First-principles data

r2SCAN+D3(BJ) run on C₆H₇BrO₃ in P1, No. 1 finished: ΔEf = -0.27 eV atom⁻¹
DFT (LDA) run on Zr₃NbAl₂C₂ in P3m1, No. 156 (remark: doubtful: it includes the strain energy of another functional's geometry) finished: ΔEf = -0.69 eV atom⁻¹
DFT-PBEsol run on LaZrNO₂ in I2₁2₁2₁, No. 24 finished: ΔEf = -2.90 eV atom⁻¹
MACE-MPA-0 (machine-learned potential) run on CuIn₄GaO₈ in F4̄3m, No. 216 finished: ΔEf = -1.52 eV atom⁻¹
rev-vdW-DF2 run on PbBi₂S₄ in R3̄m, No. 166 finished: ΔEf = -0.53 eV atom⁻¹
SCAN+rVV10 run on Al₃B₅N₅Sb₃ in P3m1, No. 156 finished: ΔEf = 0.11 eV atom⁻¹
DFT-PBEsol run on ScTi₂N₃ in P3̄m1, No. 164 finished: ΔEf = -1.99 eV atom⁻¹
DFT-PBEsol run on C₂Si₃ in Imma, No. 74 finished: ΔEf = 0.37 eV atom⁻¹
DFT-PBEsol run on In₂Al₅As₆Bi in R3m, No. 160 finished: ΔEf = -0.26 eV atom⁻¹
DFT-PBEsol run on TiTa₄Co₅ in P4/mmm, No. 123 finished: ΔEf = -0.20 eV atom⁻¹
DFT (r2SCAN) run on Co₄NiAl₃ in P4mm, No. 99 (remark: doubtful: it includes the strain energy of another functional's geometry) finished: ΔEf = -0.27 eV atom⁻¹
hybrid DFT (HSE06) run on Be3Zn3Se5Te in P3m1 finished: ΔEf = -0.77 eV atom⁻¹
DFT (LDA) run on VAu₃ in I4/mmm, No. 139 (remark: not the ground state; doubtful: it includes the strain energy of another functional's geometry) finished: ΔEf = 0.10 eV atom⁻¹
DFT-PBEsol run on MgZn3Se2Te2 in Pmm2 finished: ΔEf = -0.63 eV atom⁻¹
rev-vdW-DF2 run on Fe₃Ni₂ in P4/mmm, No. 123 (remark: doubtful: it includes the strain energy of another functional's geometry) finished: ΔEf = -0.01 eV atom⁻¹
hybrid DFT (HSE06) run on InAl₄AsPSb₃ in Cm, No. 8 (remark: doubtful: it includes the strain energy of another functional's geometry) finished: ΔEf = -0.37 eV atom⁻¹
DFT-PBEsol run on melanothallite (Cu₂OCl₂) finished: ΔEf = -0.56 eV atom⁻¹; vs observed: formation enthalpy = -384.6 kJ/mol (298 K)
RPA@r2SCAN run on YCoF₆ in R3̄, No. 148 finished: ΔEf = -3.12 eV atom⁻¹
rev-vdW-DF2 run on Pb₅Se₂I₆ in C2/m, No. 12 finished: ΔEf = -0.80 eV atom⁻¹
hybrid DFT (HSE06) run on ScMnF₅ in C2/c, No. 15 finished: ΔEf = -3.61 eV atom⁻¹
hybrid DFT (HSE06) run on Fe₃Au₂ in P4/mmm, No. 123 finished: ΔEf = -0.02 eV atom⁻¹
DFT (r2SCAN) run on AcMnTeO₆ in P3̄1m, No. 162 (remark: not the ground state) finished: ΔEf = -2.10 eV atom⁻¹
rev-vdW-DF2 run on ZrGe2SSe5 in Cm finished: ΔEf = -0.50 eV atom⁻¹
rev-vdW-DF2 run on Pb₂HgS₂Br₂ in C2/m, No. 12 finished: ΔEf = -0.71 eV atom⁻¹